DFT results

| compound | space group | case | functional | cell volume per atom [A^3/atom] | observed |
|---|---|---|---|---|---|
| hexagonal cadmium sulphide | - | - | DFT (PBE) | 26 | volume 25.12 Å³/atom (diffraction) |
| Sr6Mn2Rh3O15 | R32, No. 155 | - | PBE+U | 14 | - |
| Al4PAs3 | R3m, No. 160 | - | PET-OMAD-S (machine-learned potential) | 22 | - |
| AgTe2Se | I4/mmm, No. 139 | ε_[001] = -4.5%, uniaxial | DFT-LDA | 24 | - |
| GaAlSb2 | P3m1, No. 156 | - | PET-OMat-S (machine-learned potential) | 30 | - |
| cubic YSn3 | - | ε_[111] = -3.6%, uniaxial | optB88-vdW | 27 | - |
| Ca4Co5AsP4 | Cmcm, No. 63 | - | DFT (PBE) | 17 | - |
| C15 ZrMo2 | - | ε_[110] = -0.8%, uniaxial | EAM (force field) | 18 | unstrained ZrMo2 (Fd-3m): volume 18.15 Å³/atom (diffraction) |
| AgGa2 | P4/mmm, No. 123 | - | PET-MAD-S 1.6 (machine-learned potential) | 18 | - |
| ScTi4TaGa8 | C2/m, No. 12 | ε_[001] = -2%, uniaxial | PET-MAD-S 1.6 (machine-learned potential) | 16 | - |
| GeSc2Te4 | I-4m2 | - | RPBE | 31 | - |
| W3MoSi8 | Immm, No. 71 | - | DFT (PBEsol) | 13 | - |
| PdPtS2 | P-3m1, No. 164 | - | DFT (PBE) | 17 | - |
| c-boron nitride | - | - | DFT-LDA | 6 | volume 5.91 Å³/atom (diffraction) |
| B2NP | P3m1, No. 156 | P = 4 GPa | GFN1-xTB (tight binding) | 9 | - |
| Pb4SeTe3 | R-3m | -3% uniaxial strain along [11-20] | DFT (PBE) | 34 | - |
| orthorhombic zinc tin nitride | Pna21, No. 33 | - | DFT (PBEsol) | 13 | - |
| InAlN2 | P3m1 | - | revPBE | 14 | - |
| P4As | I4/mmm, No. 139 | - | AM05 | 17 | - |
| TiPt7Si5Ge3 | Pm, No. 6 | - | DFT (PBE) | 16 | - |
| Pt2NiGe2 | Amm2, No. 38 | - | DFT (PBEsol) | 15 | - |
| Tl2Al5 | C2/m, No. 12 | - | PET-OMAD-S (machine-learned potential) | 21 | - |
| Mg2PdZn | P4/mmm, No. 123 | - | DFT (PBEsol) | 16 | - |
| ZrGe2SiO8 | Imm2, No. 44 | P = 4 GPa | CHGNet 0.3.0 (machine-learned potential) | 10 | - |
| SnGeTe2 | P4/mmm, No. 123 | - | DFT-LDA | 28 | - |
| IrCuAl | C2/m, No. 12 | P = 2 GPa | DFT (r2SCAN) | 13 | - |
| SnSi3 | R-3m | - | DFT-LDA | 23 | - |
| HfZrSi2O8 | I-4m2, No. 119 | P = 3 GPa | DFT (r2SCAN) | 11 | - |
| HgZnTe2 | P-4m2, No. 115 | - | SCAN | 31 | - |
| AlBN2 | Cm, No. 8 | ε_[010] = +3%, uniaxial | CHGNet 0.3.0 (machine-learned potential) | 9 | - |
| Co2NiAl | Fm-3m, No. 225 | P = 6 GPa | DFT (PBEsol) | 11 | - |
| Nb2Ru4CuAl3 | Amm2, No. 38 | +0.8% biaxial strain parallel to (010) | DFT (PBEsol) | 14 | - |